{"compound": "fcc metallic rhodium", "method": "PBEsol", "bulk modulus [GPa]": 296, "observed": "bulk modulus 282 GPa (298 K)"}
{"compound": "ordered Mg₀.₂₅Zn₀.₇₅O", "space_group": "Cm", "method": "PET-OMAD-S (machine-learned potential)", "volume [Å³/atom]": 11.8}
{"compound": "wurtzite Si₀.₅Ge₀.₅", "system": "+3.6% biaxial (0001) strain at constant perpendicular cell length", "method": "LDA", "energy relative to the unstrained cell [meV/atom]": 34.32, "mean in-plane stress, positive in tension [GPa]": 6.810}
{"compound": "α-elemental boron", "space_group": "R-3m", "system": "(10-10) biaxial strain, ε = -2.4%", "method": "PET-OMAD-S (machine-learned potential)", "mean lattice thermal conductivity at 300 K [W/(m K)]": 124.2, "lattice thermal conductivity across the c axis at 300 K [W/(m K)]": 104.4, "lattice thermal conductivity along the c axis at 300 K [W/(m K)]": 163.8, "mean lattice thermal conductivity at 300 K with a single isotope of each element [W/(m K)]": 148.3, "observed": "unstrained B (phase not stated): thermal conductivity 28.6 W/(m K) (polycrystal, 293 K), thermal conductivity 27 W/(m K) (300 K); unstrained B (β-rhombohedral, R-3m): thermal conductivity 27.4 W/(m K) (298 K)"}
{"compound": "rock-salt zirconium monocarbide", "method": "rev-vdW-DF2", "density of states within about 0.4 eV of the Fermi level [states/eV per atom]": 0.165, "Drude plasma energy (mean over directions) [eV]": 3.159, "resistivity times mean free path, ρλ (mean over directions) [10⁻¹⁶ Ω m²]": 31.43}
{"compound": "GeSi3", "space_group": "P3m1", "system": "-3% biaxial strain in the (0001) plane, other dimensions held", "method": "GW (G0W0 from PBE)", "theoretical smallest direct gap [eV]": 1.732}
{"compound": "layered LiCoO2", "space_group": "R-3m", "system": "+1.5% biaxial strain in the (0001) plane, other dimensions held", "method": "PET-OMAD-S (machine-learned potential)", "lowest optical phonon at the zone centre (negative if imaginary) [cm⁻¹]": 222.6}
{"compound": "ordered Sc₀.₅Al₀.₅N", "space_group": "P3m1", "method": "PBEsol", "hole mass (harmonic mean over directions) [m_e]": 2.902}
{"compound": "Mg2Si", "space_group": "Fm-3m", "system": "+2.4% uniaxial strain along [111], other dimensions held", "method": "PET-OMat-S (machine-learned potential)", "energy relative to the unstrained cell [meV/atom]": 4.387, "uniaxial stress, positive in tension [GPa]": 2.521}
{"compound": "fluorite-type strontium dichloride", "space_group": "Fm-3m", "method": "PBE+D3(BJ)", "hole mass (harmonic mean over directions) [m_e]": 1.061}
{"compound": "rock-salt lead(II) telluride", "method": "GFN1-xTB (tight binding)", "longitudinal speed of sound in a polycrystal [km/s]": 4.220, "transverse speed of sound in a polycrystal [km/s]": 2.326, "elastic Debye temperature [K]": 248.1, "observed": "longitudinal speed of sound 2910 m/s (300 K, ultrasonic pulse-echo), transverse speed of sound 1610 m/s (rock-salt, ultrasonic), Debye temperature 168 K (rocksalt, single crystal, calorimetric, thermal relaxation calorimetry)"}
{"compound": "rock-salt lead(II) selenide", "space_group": "Fm-3m", "system": "(111) biaxial strain, ε = -1%", "method": "PBE", "theoretical smallest direct gap [eV]": 0.399, "observed": "unstrained PbSe (rocksalt, Fm-3m): smallest direct gap 0.29 eV (300 K)"}